[DFT-r2SCAN] thorium(IV) selenide (ThSe₂) (space group P4/n): ε_s = 25.0
[r2SCAN+rVV10] delafossite TaAgN₂: ε_s = 95.6
[DFT-r2SCAN] Na₁₃Mg₄C₈O₂₄Cl₅ (space group F23): ε_s = 6.5
[r2SCAN+rVV10] K₂NaB₃F₁₂ (space group P2₁3): ε_s = 4.2
[DFT-r2SCAN] CaIrO3-type sodium trifluorozincate: ε_s = 7.6
[r2SCAN+rVV10] CdMgSi₂As₄ (space group I-4): ε_s = 12.1
[r2SCAN+rVV10] uranyl metaborate (UB₂O₆) (space group C2/c): ε_s = 6.9
[DFT-r2SCAN] RbHClF (space group Cm): ε_s = 4.2
[DFT-r2SCAN] zincblende cadmium(II) telluride: ε_s = 10.7; vs lab value: static permittivity = 10.6
[r2SCAN+rVV10] zinc monouranate (ZnUO₄) (space group Imma): ε_s = 22.7
[r2SCAN+D4] (NO2)BrF6 (space group C2/m): ε_s = 5.6
[r2SCAN+D4] AlNbC₄N₈ (space group P2/c): ε_s = 11.5
[r2SCAN+rVV10] ReTc₅Sn₂As₁₂ (rhenium technetium tin arsenide) (space group Cmc2₁): ε_s = 37.2
[r2SCAN+rVV10] magnesium indium telluride (MgIn₂Te₄) (space group I-4): ε_s = 10.3
[DFT-r2SCAN] potassium azide (KN₃) (space group P4/mmm): ε_s = 5.7; vs lab value: KN3 (I4/mcm): static permittivity = 6.9
[DFT-HSE06] caesium iodate (CsIO₃) (space group R3m): ε_s = 6.8